DFT results

At the PET-OMat-S (machine-learned potential) level, PdS2 (No. 58) shows a volume of 18 Å³ per atom. Measurements on PdS2 (Pbca) find a volume of 18.99 Å³/atom (diffraction).
According to HSE06, Ca_{Ti} (q = 0) in CaTiO3 (No. 148) (40-atom simulation cell) has a theoretical widest gap near the Fermi level of 2.815 eV, a theoretical gap between filled and empty levels of 2.353 eV, a net spin moment of the cell of 2 μB and a largest spin moment on one atom of 0.536 μB. In experiments on undoped CaTiO3 (Pnma), the band gap is 3.6 eV (approximate).
According to BEEF-vdW, Sc_{Fe} (q = 0) in Sc2FeAu (No. 123) (32-atom supercell, referenced to the pure elements) (remark: doubtful: it includes the strain energy of another functional's geometry) has a formation energy of 1.5 eV.
At the r2SCAN+rVV10 level, Mo_{Zr} in Zr3Ti3Sn2Si (No. 189) (site fraction 1/9) (remark: doubtful: it includes the strain energy of another functional's geometry) shows a substitution energy of 1.6 eV.
At the HSE06 level, As_{P} (site 2 of 4) in SrP3 (No. 12) (site fraction 1/24) shows a theoretical widest gap near the Fermi level of 0.922 eV and a theoretical gap between filled and empty levels of 0.922 eV.
At the HSE06 level, Ir_{i} (q = 0) in Sc3Ir2Ga3 (No. 157) (24-atom simulation cell) shows a density of states within about 0.4 eV of the Fermi level of 0.480 states/eV per atom.
According to PBEsol, the (11-20) surface of Mg2PtAl (P63/mmc) (10.9 Å film) has a surface energy of 1.4 J/m².
According to HSE06, V_{Ge} (q = 0) in Yb4Os7Ge6 (No. 229) (34-atom supercell, referenced to the pure elements) (remark: doubtful: it includes the strain energy of another functional's geometry) has a formation energy of 3.3 eV.